First-principles data

Crystal & Space group & System & Functional & Result & experiment \\
\hline
B1 zinc(II) oxide & - & - & r2SCAN & unit cell dimension a 4.268 angstrom; crystal density 6.955 g cm⁻³; average distance from each atom to its closest neighbor 2.134 angstrom & a = 4.28 Å (NaCl type), density = 6.91 g/cm³ (rock salt) \\
ordered Sn$_{0.4}$Ge$_{0.6}$ & No. 160 & - & r2SCAN & unit cell dimension a 4.275 angstrom; unit-cell edge length c 52.34 angstrom; crystal density 5.475 g cm⁻³; average distance from each atom to its closest neighbor 2.564 angstrom & - \\
α-SrSiO3 & C2/c & +0.8% biaxial strain in the (100) plane & HSE06 & unit cell dimension a 12.31 angstrom; lattice parameter b 7.225 angstrom; unit-cell edge length c 10.98 angstrom; crystal density 3.596 g cm⁻³; average distance from each atom to its closest neighbor 1.785 angstrom; shortest O–X distance (X in the first shell) 1.592 angstrom & SrSiO3 (C2/c): a = 12.305, b = 7.129, c = 10.861 Å (single crystal, single-crystal diffraction, on the paper's own axes); unstrained SrSiO3 (monoclinic, C2/c): density = 3.65 g/cm³ \\
Sn6SiO8 & F-43m & at 2.5 GPa & HSE06 & unit cell dimension a 10.20 angstrom; crystal density 5.440 g cm⁻³; average distance from each atom to its closest neighbor 1.929 angstrom; shortest Si–X distance (X in the first shell) 1.639 angstrom; longest center-to-vertex distance in the Si coordination polyhedron 1.639 angstrom; ΔV/V -5.166 % & - \\